First-principles data

Calculations on Ni8GeSi7 (Cm) with DFT-PBE yield a calculated energy band gap of 0.00 eV.
Calculations on a sheet of InCl with HSE06@PBE yield a calculated energy band gap of 3.51 eV.
Calculations on trigonal lithium niobate with DFT-PBE yield a calculated energy band gap of 3.50 eV. Experiment gives LiNbO3 (R3c) an optical gap of 3.78 eV.
With DFT-r2SCAN, we obtain for Cd6SSe5 (R3, rhombohedral) a calculated energy band gap of 1.17 eV.
With HSEsol, we obtain for ordered AlAs0.75Sb0.25 (Amm2, orthorhombic) a calculated energy band gap of 1.41 eV.
Calculations on strontium titanate (P4mm, tetragonal) with GW (G0W0@PBE) yield a calculated energy band gap of 3.39 eV. Measurements on SrTiO3 (perovskite, Pm-3m) find a band gap of 3.3 eV.
Calculations on TaZr5C4Si2 (P-3m1, trigonal) with PBE+SOC yield a calculated energy band gap of 0.00 eV.
With PBE0@PBE, we obtain for Ca3H2I4 (I4/mmm) (at 3 GPa) a calculated energy band gap of 4.10 eV.
Calculations on SnCN2 (R-3m, rhombohedral) with DFT-r2SCAN yield a calculated energy band gap of 0.54 eV.
With DFT (LDA), we obtain for CuNi2O3 (P-3m1) a calculated energy band gap of 0.00 eV.
With DFT (LDA), we obtain for ScYN2 (C2/m, monoclinic) (remark: doubtful: the gap is so narrow that the bands may be crossed or inverted) a calculated energy band gap of 0.04 eV.
With DFT (LDA), we obtain for a freestanding sheet of BiSbSeTe2 a calculated energy band gap of 0.63 eV.
With vdW-DF-cx, we obtain for Li2TlSe2 (I4/mmm, tetragonal) a calculated energy band gap of 0.00 eV.
With PBE+D3(BJ)-ATM+SOC, we obtain for niobium a calculated energy band gap of 0.00 eV. As measured, Nb (Im-3m) has a band gap of 0 eV (a metal, no gap).
Calculations on a freestanding sheet of indium monosulfide (+0.75% uniaxial strain in its plane, at right angles to a shortest lattice vector) with TPSS yield a calculated energy band gap of 2.13 eV.
With PBE+D3(BJ), we obtain for ordered W0.5Mo0.5PI (P-6m2, hexagonal) (at 8 GPa) a calculated energy band gap of 0.00 eV.
With DFT-PBE, we obtain for MoSi3C4 (Cm, monoclinic) (-1% uniaxial strain along [001]) a calculated energy band gap of 0.00 eV.
Calculations on BiSbTe3 (P2/m, monoclinic) (+3% uniaxial strain along [010], other dimensions held) with HSEsol yield a calculated energy band gap of 0.38 eV.
Calculations on BaCaHf2O6 (P4/mmm) with DFT-PBEsol yield a calculated energy band gap of 3.56 eV.
With HSE06@PBE, we obtain for SnGeSe2 (Cmc21) a calculated energy band gap of 0.36 eV.
With PBE+D3(BJ), we obtain for Mg2Br3I (P3m1) a calculated energy band gap of 3.03 eV.
Calculations on CdZnO2 (P3m1) with HSE06+D3(BJ) yield a calculated energy band gap of 1.47 eV.
Calculations on Ag3SBr (Fmm2) with MS2 yield a calculated energy band gap of 0.59 eV. As measured, Ag3SBr (cubic anti-perovskite, Pm-3m) has a band gap of 0.97 eV (film, photothermal deflection spectroscopy).
Calculations on GaSbBr (P-3m1, trigonal) with vdW-DF-C09 yield a calculated energy band gap of 0.00 eV.
Calculations on Y2ZnO4 (R3m, rhombohedral) with revPBE yield a calculated energy band gap of 2.44 eV.
Calculations on ordered Mg0.25Cd0.25Zn0.5O (Pm, monoclinic) with HSE06@PBE yield a calculated energy band gap of 2.40 eV.
With revPBE, we obtain for Ta2CrV2N5 (P3m1) a calculated energy band gap of 0.00 eV.
With DFT-r2SCAN, we obtain for rock-salt scandium monosulfide (Fm-3m, cubic) (-1% biaxial strain in the (001) plane) a calculated energy band gap of 0.00 eV. Experimentally, unstrained ScS (Fm-3m) has a band gap of 0 eV (metallic, no gap).
Calculations on ordered Ba0.5Ca0.5ZrO3 (P4/mmm, tetragonal) with PBE0@PBE yield a calculated energy band gap of 5.85 eV.
With TPSS, we obtain for K4ZnP2 (C2221, orthorhombic) (+4.5% biaxial strain in the (001) plane) a calculated energy band gap of 1.16 eV.
With r2SCAN0, we obtain for monoclinic KO3Cl (P21/m, monoclinic) a calculated energy band gap of 8.23 eV. Experiment gives it a band gap of 8.0 eV (reflection and photoemission yield spectra).
Calculations on LaLuScAlO6 (R3, rhombohedral) with WC yield a calculated energy band gap of 3.76 eV.